[r2SCAN meta-GGA] FeCoGe4 (Cmmm): mean atomic volume = 16.6 A^3/atom
[r2SCAN meta-GGA] monoclinic Mg5CdS6(10-1) surface (C2/m, #12): surface energy σ = 0.47 J/m²
[DD-r2SCANH with spin-orbit coupling] monoclinic Mg3SeS2 (Cc, #9): bandgap difference (lowest direct − fundamental, DD-r2SCANH) = 0.00 eV
[r2SCAN+rVV10] monoclinic Cs2Ge2S5 (C2/c, #15): ΔHf = -0.95 eV per atom
[r2SCAN meta-GGA] orthorhombic ErTl2 (Cmmm, #65): ρ = 12.26 g/cc, formation energy with respect to competing phases = -1 meV per atom, DOS at EF = 0.46 per eV per atom
[r2SCAN+rVV10] monoclinic In15Ge16TcTe48 (C2, #5) (remark: the magnetic order is undecided): net magnetic moment μ = 0.03 μB per atom
[r2SCAN meta-GGA] tetragonal CoPt2 (I4_1/amd, #141), fluorine interstitial: F binding energy (one added atom) = 0.13 eV, excess volume of the cell with one added F atom over the pristine cell = 13.8 Å^3, Δμ_tot of the cell upon incorporation of a single F atom = 0.66 μ_B
[r2SCAN meta-GGA] orthorhombic KGe3As3 (Pnma, #62): shear modulus μ = 15 GPa, E-modulus = 36 GPa
[r2SCAN meta-GGA] cubic Zr4O(111) surface (Pm-3m, #221): surface energy σ = 1.81 J/m²
[r2SCAN+rVV10] tetragonal rubidium tetraperoxotantalate (I-42m, #121): mean atomic volume = 16.2 A^3/atom [experimental value: volume 16.76 Å³/atom (diffraction)]
[r2SCAN meta-GGA] hexagonal Ru3Os (P6_3/mmc, #194): ρ = 15.05 g/cc, formation energy with respect to competing phases = 0 meV per atom, crystal binding energy relative to isolated atoms = 6.76 eV per atom, DOS at EF = 0.68 per eV per atom
[the study of doping limits (r2SCAN, against HSE06's band edges)] Sr2CuGaO3S (P4/nmm): depth of the n-type pinning level below the bottom of the conduction band = 1.11 eV, VBM-referenced Fermi energy at the hole-doping limit = -0.19 eV, lower of the n-type and p-type doping limits = -0.19 eV
[HSE06 hybrid DFT] monoclinic lanthanum orthoantimonate (P2_1/c, #14): computed energy band gap = 4.08 eV
[r2SCAN meta-GGA] MgZr4N5 (I4/m): ΔHf = -1.83 eV per atom
[r2SCAN+rVV10] tetragonal ordered Sn0.25Ge0.5Si0.25(101) surface (I-42d, #122): surface energy σ = 1.19 J/m²
[r2SCAN+rVV10] monoclinic ordered SrSe0.25S0.75(101) surface (C2/m, #12): surface energy σ = 0.55 J/m²